First-principles data

Compound; Space group; Case; Theory; Remark; Result; experiment
La3Pd4Zn4; Immm; -; r2SCAN+rVV10; -; formation energy from the elements -0.7 eV atom⁻¹; -
Cu2InAlSe4; I-4; -; r2SCAN+rVV10; -; V/N 23 Å³ per atom; -
SrCd2As2; P-3m1; -; r2SCAN; -; V/N 26 Å³ per atom; -
Ni3Pt4Al; I4/mmm; (114) slab, NM calculation; r2SCAN; -; E_surf 1.9 J/m^2; -
Zr4BN3; R-3m; -; r2SCAN; -; "theoretical density 6.82 g/cm³; energy above the convex hull of competing phases 87 meV/atom; crystal binding energy relative to isolated atoms 7.01 eV atom⁻¹; density of states at the Fermi level 0.26 per eV per atom"; -
MgIn2S4; P4_122; -; G0W0 with spin-orbit coupling; -; theoretical VBM–CBM gap 2.4 eV; -
La3Ag3Sb4; I-43d; -; r2SCAN; -; V/N 27 Å³ per atom; -
CsHgBi; P6_3/mmc; -; r2SCAN+rVV10; -; total magnetic moment per atom 0.0 μB per atom; -
SmMgIn; P-62m; -; HSE06; 4f levels left out; theoretical VBM–CBM gap 0.0 eV; -
Y15RuAu16; Fm-3m; -; r2SCAN; with spin-orbit coupling; energy above the convex hull of competing phases 98 meV/atom; -
WMn2P12; C2/c; -; HSE06; -; theoretical VBM–CBM gap 0.5 eV; -
Na2UTe2O10; C2/m; -; HSE06; -; theoretical VBM–CBM gap 4.0 eV; -
SrGeO3; P-1; -; r2SCAN; -; V/N 15 Å³ per atom; volume = 15.06 Å³/atom (diffraction)
Ba6Ga5N; R-3c; (10-14) slab; r2SCAN; -; E_surf 0.5 J/m^2; -
Mg4AuIn2; I4/mmm; -; r2SCAN+rVV10; -; V/N 21 Å³ per atom; -
CuGa3As2Se2; P-4m2; -; the study of doping limits (r2SCAN+rVV10, against HSE06's band edges); -; "n-type doping limit (E_CBM − E_F) 0.195 eV; E_F − E_V at the p-type doping limit -0.13 eV"; -